DFT results

PBEsol gives Fe2B (I4/mcm) a lattice constant a of 4.985 Å and a lattice constant c of 4.157 Å. Measurements on it find a = 5.11, c = 4.249 Å (CuAl2 type).

PBEsol gives a Sn substitutional on Nb in WC-type NbN (biaxial ε∥ = +0.75% on (0001), 5.56% Sn) a lattice constant a of 2.956 Å, a lattice constant c of 2.871 Å, a mean distance from the doped site to its 6 nearest neighbours of 2.366 Å and a change in volume per atom of 0.813 %.

rev-vdW-DF2 predicts that WSeTe (Pm) has a lattice constant a of 5.911 Å, a lattice constant b of 3.417 Å and a lattice constant c of 13.71 Å.

PBEsol gives a (110) film of CdSe (around 9 Å in thickness) a lattice constant a of 4.306 Å, a lattice constant b of 6.090 Å, a mean distance to the nearest neighbour of 2.590 Å and a height between the outermost atoms of 6.904 Å.

LDA gives LaPd2As2 (I4/mmm) a lattice constant a of 4.246 Å, a lattice constant c of 10.29 Å, a density of 8.981 g/cm³, a mean distance to the nearest neighbour of 2.648 Å and a shortest distance between two atoms of 2.491 Å.

LDA predicts that a Hg substitutional on Sc in Li5ScN2Te (P4/mmm) (1 in every 4 substituted) has a lattice constant a of 4.135 Å, a lattice constant c of 7.951 Å, a mean distance from the doped site to its 2 nearest neighbours of 2.157 Å and a change in volume per atom of 2.536 %.

PBE+D3(BJ) predicts that HfZrS3Se (Pm) has a lattice constant a of 5.844 Å, a lattice constant b of 3.647 Å, a lattice constant c of 6.304 Å, a density of 5.497 g/cm³, a mean distance to the nearest neighbour of 2.560 Å and a β of the conventional cell of 90.20 °.

PBE gives a Pb substitutional on In (next to 3 P and 1 Sb) in ordered InP0.5Sb0.5 (R3m) (1 in every 14 substituted) a lattice constant a of 4.481 Å, a lattice constant c of 21.92 Å, a mean distance from the doped site to its 4 nearest neighbours of 2.893 Å and a change in volume per atom of 1.556 %.

PBEsol gives Mn3Ni2Si (Fd-3m) a lattice constant a of 10.51 Å. Experimentally, Mn3Ni2Si (Fd-3m) has a = 10.756 Å (polycrystal, powder X-ray diffraction).

PBEsol gives rutile VO2 (P42/mnm) a lattice constant a of 4.538 Å, a lattice constant c of 2.804 Å, a density of 4.769 g/cm³, a mean distance to the nearest neighbour of 1.905 Å and a shortest distance between two atoms of 1.905 Å. As measured, it has a = 4.54 Å (rutile, X-ray diffraction) and a density of 4.65 g/cm³ (C4 (rutile type)).

PBEsol gives Fe3Ni (Cmmm) (remark: doubtful) a lattice constant a of 2.875 Å.

PBE predicts that BaSrTi2O6 (Amm2) has a lattice constant a of 3.957 Å, a lattice constant b of 7.917 Å, a lattice constant c of 8.193 Å, a density of 5.391 g/cm³, a mean distance to the nearest neighbour of 2.076 Å and a mean distance from Ti to its 5 nearest neighbours of 1.957 Å.

PBEsol predicts that an Al substitutional on Si (site 4 of 9) in ordered Ge0.1Si0.9 (R3m) (1 in every 36 substituted) has a lattice constant a of 3.862 Å, a lattice constant c of 47.42 Å, a mean distance from the doped site to its 4 nearest neighbours of 2.425 Å and a change in volume per atom of 0.644 %.

PBEsol gives NiAg3 (Pm-3m) a lattice constant a of 3.918 Å, a density of 10.56 g/cm³, a mean distance to the nearest neighbour of 2.770 Å and a shortest distance between two atoms of 2.770 Å.

PBEsol gives a (110) film of AlSb (around 8 Å in thickness) a lattice constant a of 4.206 Å, a lattice constant b of 5.220 Å, a mean distance to the nearest neighbour of 2.740 Å and a height between the outermost atoms of 7.179 Å.

PBEsol gives a Lu substitutional on Sr in ordered Ba0.25Sr0.75F2 (Pm-3m) (1 in every 6 substituted) a lattice constant a of 5.829 Å, a mean distance from the doped site to its 8 nearest neighbours of 2.272 Å and a change in volume per atom of -1.616 %.

PBEsol predicts that ordered Ge0.125Si0.875 (R3) has a lattice constant a of 9.410 Å and a lattice constant c of 5.751 Å.

PBE predicts that CoCO3 (R-3c) has a lattice constant a of 4.688 Å and a lattice constant c of 15.03 Å. Experimentally, it has a = 4.658, c = 14.958 Å (calcite type (cobalticalcite), 299 K, X-ray diffraction).

r2SCAN predicts that Mg4HfZrO8 (C2/m) has a lattice constant a of 10.70 Å, a lattice constant b of 6.049 Å and a lattice constant c of 6.294 Å.

r2SCAN predicts that an As substitutional on S in KYS2 (R-3m) (doped with 12.5% arsenic) has a lattice constant a of 4.049 Å, a lattice constant c of 22.33 Å, a mean distance from the doped site to its 3 nearest neighbours of 2.900 Å and a change in volume per atom of 2.078 %.

PBEsol gives ScInCS (P3m1) a lattice constant a of 3.823 Å and a lattice constant c of 6.413 Å.

LDA gives Pd3In (Pm-3m) a lattice constant a of 3.937 Å, a density of 11.81 g/cm³, a mean distance to the nearest neighbour of 2.784 Å and a mean distance from In to its 12 nearest neighbours of 2.784 Å.

PBE predicts that a P substitutional on B (site 2 of 3) in hP12-WB2 (1 in every 32 substituted) has a lattice constant a of 3.035 Å, a lattice constant c of 14.17 Å, a mean distance from the doped site to its 3 nearest neighbours of 1.864 Å and a change in volume per atom of 1.846 %.

PBEsol predicts that brannerite CdV2O6 has a lattice constant a of 9.387 Å, a lattice constant b of 3.542 Å, a lattice constant c of 6.953 Å, a density of 4.855 g/cm³, a mean distance to the nearest neighbour of 1.784 Å and a β of the conventional cell of 113.4 °. Measurements on CdV2O6 (C2/m) find a = 9.359, b = 3.568, c = 6.98 Å (crystal structure determination, on the paper's own axes) and a density of 4280 kg/m³.